Compound	Space group	System	measured	Theory	Remark	Calculated band gap [eV]
NiVOF5	No. 1	-	-	r2SCAN+U+rVV10	-	2.39
BPO4	No. 20	-	-	GW (G0W0 from r2SCAN)	-	10.69
La2LuAlO6	R-3	-	-	DD-r2SCANH with spin-orbit coupling	-	7.03
KAgS	No. 129	-	-	HSE06	-	1.71
Mo3Co2Be18	Fd-3m	-	-	r2SCAN	-	0.00
Cs2NaAlAs2	No. 72	-	-	HSE06	-	2.08
PrRhIn	No. 189	NM calculation	-	PBE	4f levels left out	0.00
RbCrCl3	No. 140	-	-	r2SCAN+U	-	0.19
Rb2PdAu2(CN)4	No. 2	-	-	HSE06	-	3.55
KNaMg2H6	P-31m	-	-	HSE06	-	4.54
ZnCl2	No. 162	-	-	HSE06	-	3.79
SrUO4	R-3m	-	-	PBE	-	1.97
K2NaAu3Bi2	No. 160	-	-	HSE06	-	0.64
TlCuAu2S2	No. 162	-	-	DD-r2SCANH with spin-orbit coupling	-	1.59
BaBr2·2H2O	No. 15	-	-	r2SCAN	-	5.16
Ca2Mn2AsCl5	No. 164	-	-	r2SCAN+U+rVV10	-	1.52
Mg3Sc2Si3O12	No. 62	-	-	an optimally tuned hybrid	-	8.42
KBe2(BO3)F2	R32	-	optical gap 8.43 eV (UV absorption edge)	r2SCAN+rVV10	-	7.08
BaSe3	No. 113	-	band gap 1.6 eV (powder, optical absorption edge)	HSE06	-	1.91
BaSrTiO4	No. 12	-	-	r2SCAN	-	4.33
HfTa3O6	R-3	-	-	HSE06	-	2.07
Li3Cr3SiO8	No. 10	-	-	r2SCAN+U	-	3.59
ThVB4	No. 65	-	-	HSE06	-	0.00
ordered GeSe0.5S0.5	No. 160	-	GeSe0.5S0.5 (alloy, Pnma): band gap 1.38 eV (polarised absorption and photoreflectance)	r2SCAN+rVV10	-	0.52